Task: estimate the PBEsol result for orthorhombic titanium orthosilicate (TiSiO<sub>4</sub>) (space group Cmmm, #65).
Answer: formation energy -2.9 eV/atom

Q: What does LDA give for Li2C3 (space group C2/m)?
A: The volume is 9 Å³/atom.

Task: estimate the PBE result for rhombohedral LaYAl<sub>2</sub>O<sub>6</sub> (space group R32, #155) (under an applied pressure of 8 GPa) (remark: doubtful).
Answer: hole mass (harmonic mean over directions) 1.000 m_e

Q: What does GW (G0W0@PBE) give for tetragonal aluminum niobate (AlNbO<sub>4</sub>) (space group P-4m2, #115) (constrained to the GaNbO<sub>4</sub> lattice)?
A: The computed smallest direct gap is 3.470 eV.

Q: What does PBEsol give for a sheet of TiSSe?
A: The formation energy is -1.2 eV/atom.

Task: estimate the PBE result for rhombohedral ordered ZnS<sub>0.5</sub>Se<sub>0.5</sub> (space group R3m, #160).
Answer: computed smallest direct gap 1.502 eV

Task: estimate the PBE result for fluorite calcium fluoride.
Answer: computed smallest direct gap 7.386 eV
In the lab, it shows a smallest direct gap of 11.7 eV (fluorite, single crystal, Γ15-Γ1 interband transition, above exciton peak, reflection spectra).

Q: What does LDA give for tetragonal BaMnAsBi (space group I-4m2, #119) (constrained to the BaMnSbBi lattice)?
A: The largest spin moment on one atom is 3.846 μB.

Q: What does LAK give for WC2 (space group P6222)?
A: The computed band gap is 0.0 eV.

Task: estimate the PET-OMat-S (machine-learned potential) result for tetragonal SnWTe<sub>8</sub> (space group P422, #89).
Answer: lowest optical phonon at the zone centre (negative if imaginary) 20.86 cm⁻¹

Task: estimate the PBE result for tetragonal Pb<sub>2</sub>SnTiO<sub>6</sub> (space group P4mm, #99).
Answer: bulk modulus 71 GPa

Task: estimate the CHGNet 0.3.0+D3(BJ) (machine-learned potential) result for half-Heusler ScAuSn (+3% uniaxial strain parallel to [001]).
Answer: volume 22 Å³/atom
Measurements on unstrained ScAuSn (F-43m) find a volume of 22.04 Å³/atom (diffraction).

Task: estimate the r²SCAN result for SrGeS3 (space group R32).
Answer: formation energy -0.9 eV/atom

Q: What does PBEsol give for ThSn2O6 (space group P-31m) (remark: doubtful)?
A: The hole mass (harmonic mean over directions) is 1.774 m_e.

Task: estimate the PBEsol result for vacancy-ordered double perovskite cesium zirconium iodide.
Answer: volume 43 Å³/atom

Q: What does PBE give for Pt2CoNiSi4 (space group Pm) (on the lattice of Pt2PdNiSi4)?
A: The density of states at the Fermi level is 0.321 states/eV per atom.

Task: estimate the EAM (force field) result for rhombohedral Pt<sub>4</sub>Pd (space group R-3m, #166) (under biaxial strain of +0.8% in the (0001) plane).
Answer: volume 15 Å³/atom

Q: What does GFN1-xTB (tight binding) give for tetragonal ordered Ga<sub>0.8</sub>Al<sub>0.2</sub>As (space group I-4, #82)?
A: The elastic Debye temperature is 279.4 K.

Q: What does HSE06@PBE give for K2ZnZrSe4 (space group F-43m)?
A: The computed band gap is 2.0 eV.

Task: estimate the PBE result for monoclinic ordered HfNiGe<sub>0.5</sub>Si<sub>1.5</sub> (space group Pm, #6) (-2% uniaxial strain parallel to [100]).
Answer: volume 16 Å³/atom

Task: estimate the rVV10 result for monoclinic VMoTe<sub>4</sub> (space group P2/m, #10) (remark: doubtful).
Answer: volume 26 Å³/atom

Task: estimate the GFN1-xTB (tight binding) result for Ga2AlAs3 (space group P3m1).
Answer: shear modulus (Hill average) 28.22 GPa, Young's modulus (Hill average) 72.74 GPa, Poisson's ratio (Hill average) 0.289, Vickers hardness (empirical estimate) 4.261 GPa, longitudinal speed of sound in a polycrystal 4.514 km/s and transverse speed of sound in a polycrystal 2.460 km/s

Q: What does SevenNet-l3i5+D3(BJ) (machine-learned potential) give for rhombohedral ordered Na<sub>0.5</sub>Li<sub>0.5</sub>Ta<sub>0.5</sub>Nb<sub>0.5</sub>O<sub>3</sub> (space group R3, #146)?
A: The elastic constant C44 is 43.04 GPa, the Poisson's ratio (Hill average) is 0.287, the longitudinal speed of sound in a polycrystal is 5.565 km/s, the transverse speed of sound in a polycrystal is 3.044 km/s and the elastic Debye temperature is 447.8 K.

Task: estimate the PBEsol result for hexagonal cadmium telluride (under an applied pressure of 0.5 GPa).
Answer: volume 34 Å³/atom
In experiments on CdTe (F-43m) at ambient pressure, the volume is 34.01 Å³/atom (diffraction).

Task: estimate the PBE result for tetragonal ordered PbZr<sub>0.5</sub>Ti<sub>0.5</sub>O<sub>3</sub> (space group P4/mmm, #123).
Answer: lattice constant a 5.749 Å, lattice constant c 4.108 Å, density 7.945 g/cm³ and mean distance to the nearest neighbour 2.174 Å

Task: estimate the PBEsol result for tetragonal CaCoNiP<sub>2</sub> (space group I-4m2, #119).
Answer: computed band gap 0.0 eV

Q: What does GW (G0W0@PBE) give for tetragonal Sr<sub>2</sub>H<sub>2</sub>ClBr (space group P4mm, #99) (+4.5% shear deformation between [110] and [001])?
A: The computed band gap is 5.9 eV.

Task: estimate the PBE0@PBE result for trigonal ordered Sn<sub>0.5</sub>Si<sub>0.5</sub>S<sub>0.5</sub>Se<sub>1.5</sub> (space group P3m1, #156).
Answer: computed band gap 1.7 eV

Q: What does PBEsol give for trigonal ordered Mg<sub>0.25</sub>Zn<sub>0.75</sub>O (space group P3m1, #156) (under biaxial strain of -1.6% in the (0001) plane)?
A: The volume is 12 Å³/atom.

Q: What does HSE06@PBE give for c-sodium thioantimonate?
A: The computed smallest direct gap is 3.134 eV.

Q: What does PBE give for AlInGa2O6 (space group P-3m1)?
A: The volume is 11 Å³/atom.

Task: estimate the PBE result for MgCdHg2Te4 (space group Pmm2) (-1.5% uniaxial strain along [001]) (remark: doubtful: the gap is so narrow that the bands may be inverted).
Answer: mean electron effective mass 0.02 m_e